DFT results

Measurements on unstrained WSe2 (P63/mmc) find a volume of 20.26 Å³/atom (diffraction).
Task: estimate the DFT-LDA result for 2H-WSe2 (space group P63/mmc) (-1.5% uniaxial strain along [0001]).
Answer: V/N 19.3 Å^3/atom

Task: estimate the r²SCAN result for SrHfN2 (space group P4/nmm) (at 20 GPa) (remark: doubtful).
Answer: effective mass of electrons 0.30 m_e

Task: estimate the GGA-PBEsol result for WTaSi4 (space group Cmme).
Answer: average DOS within approximately ±0.4 eV of the Fermi level 0.231 states/eV per atom

When Ba0.5Sr0.5TiO3 (alloy, Pm-3m) is measured, the optical gap is 3.96 eV (film).
Q: What does GW (G₀W₀@PBE) give for Ti2SrBaO6 (space group P4mm)?
A: The theoretical band gap Eg is 3.29 eV.

Q: What does DFT-LDA give for Cu4InGa3O8 (space group C2/m) (remark: without LO-TO splitting)?
A: The highest Γ-point phonon frequency is 764 1/cm.

Task: estimate the MACE-MPA-0 (machine-learned potential) result for MoReO6 (space group P4/nmm) (-3% biaxial strain in the (001) plane).
Answer: V/N 14.1 Å^3/atom

Task: estimate the HSE06@PBE result for ordered Cd0.875Zn0.125Se (space group P3m1).
Answer: theoretical min. direct gap 1.392 eV

Q: What does DFT-LDA give for NbTiCGe (space group R3m)?
A: The average DOS within approximately ±0.2 eV of the Fermi level is 0.568 states/eV per atom and the mean Fermi velocity ⟨vF⟩ is 4.311 10⁵ m/s.

Task: estimate the DFT-LDA result for tetragonal BiOBr.
Answer: direction-averaged hole mass mh (harmonic mean) 0.898 m_e

Experiment gives SiC (R3m) a = 3.08, c = 68 Å (27R) and a density of 3.21 g/cm³ (27R).
Q: What does GGA-PBEsol give for 27R-SiC (space group R3m)?
A: The a-axis length is 3.080 Å, the lattice constant c is 68.04 Å, the mass density is 3.216 g/cm^3, the average nearest-neighbor distance is 1.886 Å and the shortest interatomic distance involving Si is 1.885 Å.

Task: estimate the DFT-LDA result for CeZrNi4 (space group F-43m) (+1% uniaxial strain along [111]).
Answer: average DOS within approximately ±0.2 eV of the Fermi level 1.486 states/eV per atom, energy difference ΔE with respect to the unstrained lattice 0.750 meV/atom and uniaxial normal stress (compression negative) 1.839 GPa

Q: What does GGA-PBE give for LaPd2Ge2 (space group I4/mmm)?
A: The average DOS within approximately ±0.2 eV of the Fermi level is 0.551 states/eV per atom.

When unstrained IrO2 (rutile, P42/mnm) is measured, the highest zone-centre phonon is 752 cm⁻¹ (Raman scattering).
Q: What does PET-OMat-S (machine-learned potential) give for pyrite IrO2 (+1% biaxial strain in the (111) plane) (remark: without LO-TO splitting)?
A: The highest Γ-point phonon frequency is 661 1/cm.

Task: estimate the GGA-PBE result for SnGeSi2O8 (space group Immm).
Answer: V/N 9.5 Å^3/atom

Task: estimate the PBE+D4 result for Bi2Sb2Se3Te3 (space group R3m) (-2% biaxial strain in the (0001) plane).
Answer: theoretical min. direct gap 0.251 eV

Q: What does r²SCAN give for TaNbN2 (space group Pm) (-1% uniaxial strain along [100])?
A: The V/N is 11.4 Å^3/atom.

Task: estimate the SevenNet-l3i5 (machine-learned potential) result for WNbO5 (space group I4mm).
Answer: lowest zone-centre optic mode frequency (negative when imaginary) -210.1 1/cm

Task: estimate the PBE0@PBE result for ordered Hf0.5Zr0.5O2 (space group Pmmn).
Answer: theoretical min. direct gap 6.953 eV

Q: What does HSE give for zinc-blende Si0.5Ge0.5?
A: The theoretical min. direct gap is 2.621 eV.

Task: estimate the MACE-MPA-0 (machine-learned potential) result for YGe2TaO6 (space group Fm-3m).
Answer: V/N 14.5 Å^3/atom

Q: What does r²SCAN give for Sr2CaRu3O9 (space group P4/mmm)?
A: The net spin moment is 0.42 μB per atom.

Q: What does GGA-PBEsol give for LiSi (space group Immm)?
A: The average DOS within approximately ±0.2 eV of the Fermi level is 0.187 states/eV per atom and the mean Fermi velocity ⟨vF⟩ is 6.714 10⁵ m/s.

Q: What does GGA-PBE give for VZrN2 (space group P4/mmm) (+2.25% uniaxial strain along [110])?
A: The net spin moment is 0.30 μB per atom.

Task: estimate the DFT-LDA result for CdNi (space group P-6m2) (remark: doubtful).
Answer: mass density 9.919 g/cm^3, average nearest-neighbor distance 2.650 Å and mean distance d_avg of the 12 nearest atoms from the Cd site 2.730 Å